Compound  Space group  Method  Remark  Result  experiment
InKSe₂  C2/c, #15  rev-vdW-DF2  -  lattice parameter along the a axis 11.505 Å; lattice constant b 11.498 Å; cell length c 15.698 Å; angle between the a and c axes 100.54 degrees  -
L12 Pt₃Sc  -  r2SCAN+D4  -  lattice parameter along the a axis 3.966 Å  a = 3.954 Å (diffraction)
α-lithium iron(II) phosphate  -  r2SCAN+rVV10  -  lattice parameter along the a axis 10.220 Å; lattice constant b 5.972 Å; cell length c 4.655 Å  a = 10.324, b = 6.006, c = 4.69 Å (293 K, diffraction, on the paper's own axes)
orpiment (As2S3)  P21/c  revTPSS  -  lattice parameter along the a axis 4.246 Å; lattice constant b 9.935 Å; cell length c 12.177 Å; angle between the a and c axes 109.99 degrees  a = 4.263, b = 9.606, c = 12.184 Å (monoclinic alpha (orpiment), 300 K, P21/c setting, synchrotron powder XRD, on the paper's own axes)
antifluorite dimagnesium plumbide  -  r2SCAN+rVV10  -  lattice parameter along the a axis 6.806 Å  a = 6.82 Å (fluorite type (C1))
ZrO2  P42/nmc  DFT (r2SCAN)  -  lattice parameter along the a axis 3.601 Å; cell length c 5.228 Å  a = 3.599, c = 5.159 Å (powder X-ray diffraction)
monazite-type lead(II) chromate  -  r2SCAN+D3  D3 may have made this false  lattice parameter along the a axis 6.773 Å; lattice constant b 7.392 Å; cell length c 8.701 Å; angle between the a and c axes 127.41 degrees  b = 7.41, c = 6.779 Å (monazite-type monoclinic, 300 K, P21/n setting, powder XRD, on the paper's own axes)
1T-PtS2  P-3m1  hybrid DFT (HSE06)  it relaxed far from the starting structure  lattice parameter along the a axis 3.527 Å; cell length c 6.468 Å  a = 3.55, c = 5.03 Å (CdI2 type (C6))